Simulation summary

| crystal | space group | functional | remark | log moment slope with log volume | hydrostatic bulk modulus [GPa] | observed |
|---|---|---|---|---|---|---|
| GdPd2Al3 | P6/mmm | r²SCAN | - | 0.04 | 120 | - |
| Co₂FeSc₃ | P4/mmm | r²SCAN | - | 1.48 | 86.9 | - |
| Cr2Pd9Sn | P4/mmm | r²SCAN | - | 0.57 | 168 | - |
| CoGa₂Mn | P4/mmm | r²SCAN | - | 0.79 | 128 | - |
| Cu₃FeSe₄ | Pmn2₁ | r²SCAN | - | 0.69 | 70.4 | - |
| cupromolybdite (Cu₃Mo₂O₉) | - | r²SCAN | - | 0.15 | 46.7 | - |
| Al₂Mn₂V₃ | R3̄m | r²SCAN | - | 1.75 | 115 | - |
| HfZrFe4 | F-43m | r²SCAN | - | 1.13 | 143 | - |
| Ba₁₄CaN₆Na₁₇ | P1̄ | r²SCAN | - | 1.06 | 8.7 | - |
| Pd₂Pt₆Rh | C2/m | r²SCAN | - | 6.94 | 230 | - |
| MoFeAl | I4mm | r²SCAN | - | 2.12 | 172 | - |
| FeNiSb₄ | P2/m | r²SCAN | - | 5.03 | 72.6 | - |
| CuInLa₂ | P4/mmm | r²SCAN | - | -0.42 | 51.5 | - |
| B2 VRu | Pm-3m | r²SCAN | - | 3.19 | 249 | - |
| Gd₂(C₃H₂O₆)₃·6H₂O | R32 | r2SCAN+rVV10 | - | 0.01 | 40.0 | - |
| CoGe₂IrSr | I4̄m2 | r²SCAN | - | 7.56 | 80.4 | - |
| AuCo₂CuPt₄ | P4mm | r²SCAN | - | 0.24 | 214 | - |
| Gd2Te4O11 | C2/c | r²SCAN | - | 0.01 | 53.2 | - |
| Al₄Co₃Mn | P4/mmm | r²SCAN | - | 2.95 | 140 | - |
| Pt₈V₂W | C2/m | r²SCAN | - | 2.77 | 259 | - |
| As₂BaCu₂MnO₂Sr | I4mm | r²SCAN | - | 0.45 | 78.9 | - |
| Y3Sc2Ge3 | P63/mcm | r²SCAN | - | 3.06 | 79.2 | - |
| Fe2Ni3Pd2 | C2/m | r²SCAN | - | 0.46 | 187 | - |
| AuMnNNi₂ | P4/mmm | r²SCAN | - | 0.67 | 194 | - |
| CoCu₃Y₄ | P4/mmm | r²SCAN | - | 1.04 | 73.8 | - |
| N₂Sr | I4/mmm | r²SCAN | - | 0.43 | 71.8 | bulk modulus 78 GPa (298 K, synchrotron powder XRD in a diamond-anvil cell) |
| YCu3V4O12 | C2/m | r2SCAN+U | - | 0.82 | 232 | - |
| Ba₂IrNdO₆ | Fm3̄m | r²SCAN | 4f moments left out | 0.08 | 145 | - |
| BaMnAl4 | Pmma | r²SCAN | - | 0.82 | 46.5 | - |
| Fe₂Hf₃Ru | P4/mmm | r²SCAN | - | 3.29 | 173 | - |
| CoIr₂Si | Cmcm | r²SCAN | - | 1.02 | 246 | - |
| As₂Mg₂MnRh | Ibam | r²SCAN | - | 0.56 | 89.1 | - |